Computed values

Pt2Al3 (space group P-3m1) by optB86b-vdW => volume 16 Å³ per atom
B2 NiAl (space group Pm-3m) by GGA-PBE => volume 12 Å³ per atom [measured: volume = 11.96 Å³/atom (diffraction)]
C14 SrMg2 (space group P63/mmc) by MACE-MPA-0 (machine-learned potential) => volume 31 Å³ per atom [measured: volume = 31.40 Å³/atom (diffraction)]
Si (space group I-43m), at 0.5 GPa by SCC-DFTB (tight binding) => volume 22 Å³ per atom [measured: Si (Fd-3m) at ambient pressure: volume = 20.02 Å³/atom (298 K, diffraction)]
ZrTi3N4 (space group Cmmm) by GFN1-xTB (tight binding) => volume 9 Å³ per atom
Mg3CdZn4O8 (space group Pm), at 3 GPa by PET-OMAD-S+D3(BJ) (machine-learned potential) => volume 12 Å³ per atom
LiCaHGeO4 (space group P21) by MACE-MPA-0+D3(BJ) (machine-learned potential) => volume 12 Å³ per atom
C2SiN4 (space group Cc) by MACE-MPA-0 (machine-learned potential) => volume 8 Å³ per atom
Ti2CN (space group P4/mmm) by SevenNet-l3i5 (machine-learned potential) => volume 10 Å³ per atom
Hg2ZnS2Se (space group I-4m2) by GGA-PBEsol => volume 24 Å³ per atom
AuAg2CuIn (space group R3m) by PET-MAD-S 1.6 (machine-learned potential) => volume 18 Å³ per atom
alpha-Ti3AlC2, -0.75% biaxial strain in the (0001) plane by GGA-PBEsol => volume 12 Å³ per atom
β-Ti3Au (space group Pm-3n) by PET-MAD-S 1.6 (machine-learned potential) => volume 17 Å³ per atom [measured: volume = 16.54 Å³/atom (diffraction)]
FeCoNi2 (space group Pmma) by revPBE => volume 11 Å³ per atom
VW2CN2 (space group Cm) by GGA-PBE => volume 10 Å³ per atom
LaScFe4 (space group F-43m), +3% uniaxial strain along [001] by GGA-PBEsol => volume 15 Å³ per atom
AgSe (space group Fm-3m) by PET-OMAD-S (machine-learned potential) => volume 20 Å³ per atom
Cd3ZnSe4 (space group R-3m) by GGA-PBEsol => volume 21 Å³ per atom
MnFe2Pt4Ni5 (space group Pmm2), -2% biaxial strain in the (100) plane by SevenNet-l3i5 (machine-learned potential) => volume 13 Å³ per atom
SrSi2-type BaSi2 by GGA-PBEsol => volume 25 Å³ per atom [measured: BaSi2 (P-3m1): volume = 25.20 Å³/atom (diffraction)]
HfTiO4 (space group I-4m2) by vdW-DF-cx => volume 13 Å³ per atom
alpha-cristobalite SiO2 by GGA-PBE => volume 15 Å³ per atom [measured: volume = 14.27 Å³/atom (296 K, diffraction)]
ScTaO4 (space group P-4m2) by RPBE => volume 11 Å³ per atom
Ni2MnIn (space group P42/mmc) by GGA-PBE => volume 14 Å³ per atom [measured: Ni2MnIn (Fm-3m): volume = 14.01 Å³/atom (diffraction)]
Tm2NiS4 (space group Fd-3m) by GGA-PBE => volume 22 Å³ per atom
CdZn3S2Te2 (space group Cmm2) by r²SCAN => volume 25 Å³ per atom
HfTi2TaSi8 (space group Pm), at 2 GPa by PET-MAD-S 1.6 (machine-learned potential) => volume 15 Å³ per atom
L10 NiCu by GGA-PBEsol => volume 11 Å³ per atom
RhIrAl2 (space group P4/mmm) by r²SCAN => volume 13 Å³ per atom
ReZn (space group Pm-3m) by PET-OMat-S (machine-learned potential) => volume 14 Å³ per atom
HfSnSi2O8 (space group I-4m2) by MACE-MPA-0 (machine-learned potential) => volume 11 Å³ per atom
ZrPtNi2Si4 (space group Pm) by MACE-MPA-0 (machine-learned potential) (remark: doubtful: it relaxed to a cell whose proportions differ from the given one's by over 8%) => volume 14 Å³ per atom